DFT results

MoN (space group P-6m2), on the lattice of TaN by GGA-PBEsol -> mean distance to the nearest neighbour 2.218 Å, mean distance from the Mo site to its 6 nearest neighbours 2.218 Å
RuO2, two-dimensional structure by r²SCAN+rVV10 -> work function 6.57 eV
antiperovskite SnCa3O (space group Pm-3m, No. 221), +2.4% [001]/[110] shear strain by LDA -> energy relative to the unstrained cell 2.161 meV/atom, shear stress 1.388 GPa
SnSi2O6 (space group C2, No. 5), (001) in-plane biaxial strain of -0.8% by GGA-PBE -> mean electron mass 0.57 electron masses
InB5As6 (space group Amm2, No. 38) by rev-vdW-DF2 -> density of states within about 0.4 eV of the Fermi level 0.092 states/eV per atom
AlIn2NSb2 (space group I-4m2, No. 119) by LAK -> density of states within about 0.2 eV of the Fermi level 0.143 states/eV per atom
Ga3Fe (space group P42/mnm, No. 136), (001) in-plane biaxial strain of +1.2% by r²SCAN -> energy relative to the unstrained cell 2.800 meV/atom, mean in-plane stress, positive in tension 2.397 GPa
GeSi3 (space group P3m1, No. 156), +0.8% [0001] uniaxial strain by Tersoff (force field) -> volume 20.7 Å³ per atom
Ru3MoV2Si3 (space group Amm2, No. 38), at the lattice parameters of Ta2MoRu3Si3 by r²SCAN+rVV10 -> density of states within about 0.2 eV of the Fermi level 0.924 states/eV per atom
Al2GaLuO6 (space group R3, No. 146) by SevenNet-0 (machine-learned potential) -> energy of formation -2.87 eV per atom
TiZr3Hf3N7 (space group I4mm, No. 107), (100) in-plane biaxial strain of -3.6%, no out-of-plane cell relaxation by PET-MAD-S 1.6 (machine-learned potential) -> energy relative to the unstrained cell 54.70 meV/atom, mean in-plane stress, positive in tension -22.86 GPa
InI (space group Cmcm) by GGA-PBEsol -> bulk modulus 21 GPa
NiPdTi2Si4 (space group Pm, No. 6), +3.6% [001] uniaxial strain by PET-OMat-S (machine-learned potential) -> volume 14.4 Å³ per atom
SnSiO4 (space group Pmmm, No. 47), under 5 GPa by HSE06@PBE -> calculated smallest direct gap 3.980 eV
Si3C (space group P-4m2, No. 115) by Tersoff (force field) -> volume 14.3 Å³ per atom
Mo2Ti2C3Si (space group P63/mmc, No. 194), (0001) in-plane biaxial strain of -2.4% by GGA-PBE -> strain normal to the (0001) plane 1.876 %
Sr2NI (space group R-3m, No. 166) by GGA-PBE -> energy of formation -1.14 eV per atom
rammelsbergite (NiAs2) (space group Pnnm) by GGA-PBE -> density of states within about 0.2 eV of the Fermi level 0.394 states/eV per atom, Drude plasma energy (mean over directions) 4.441 eV, resistivity times mean free path, ρλ (mean over directions) 13.79 10⁻¹⁶ Ω m²
AlAs (space group F-43m, No. 216), at the lattice parameters of AlP by GGA-PBE -> calculated band gap 1.29 eV [lab value: unstrained AlAs (F-43m): band gap 2.16 eV (approximate)]
wurtzite HgSe by GGA-PBEsol -> lowest optical phonon at the zone centre (negative if imaginary) 20.79 cm⁻¹
AlSc3InN5 (space group Cm, No. 8) by GGA-PBEsol -> hole mass (harmonic mean over directions) 0.581 m_e
HgAl2S4 (space group I-4) by GGA-PBEsol -> volume 22.2 Å³ per atom [lab value: volume 22.07 Å³/atom (diffraction)]
TeMoO6, two-dimensional structure by LDA (remark: doubtful) -> work function 8.24 eV
Fe4S2TeSe (space group P-6m2, No. 187) by MACE-MPA-0 (machine-learned potential) -> volume 15.0 Å³ per atom